First-principles data

Task: estimate the PBE result for Pd4Se (space group P-421c) (+1% biaxial strain in the (001) plane).
Answer: calculated energy gap 0.00 eV
Measurements on unstrained Pd4Se (P-421c) find a band gap of 0 eV (a metal, no gap).

Task: estimate the PBE result for Mg3Be3Zn2S8 (space group C2/m) (at 8 GPa).
Answer: calculated energy gap 1.00 eV

Q: What does PBE give for VCo2NiSi2 (space group Pmn21)?
A: The calculated energy gap is 0.00 eV.

Q: What does optB86b-vdW give for CdCuO2 (space group R3m) (+0.5% [0001] uniaxial strain)?
A: The calculated energy gap is 0.00 eV.

Q: What does PBE give for CdHgPCl (space group Pmm2)?
A: The calculated energy gap is 0.90 eV.

Task: estimate the mBJ result for orthorhombic ZnSiN2 (+1.5% [100] uniaxial strain).
Answer: calculated energy gap 4.41 eV

Task: estimate the LDA result for PtCuSn2 (space group Pnnm) (+1.5% biaxial strain in the (001) plane).
Answer: calculated energy gap 0.00 eV

Q: What does optB88-vdW give for ordered Sn0.125Ge0.875 (space group Amm2)?
A: The calculated energy gap is 0.00 eV.
In experiments on Sn0.125Ge0.875 (alloy, Fd-3m), the band gap is 0.46 eV (film, 295 K, photoluminescence peak).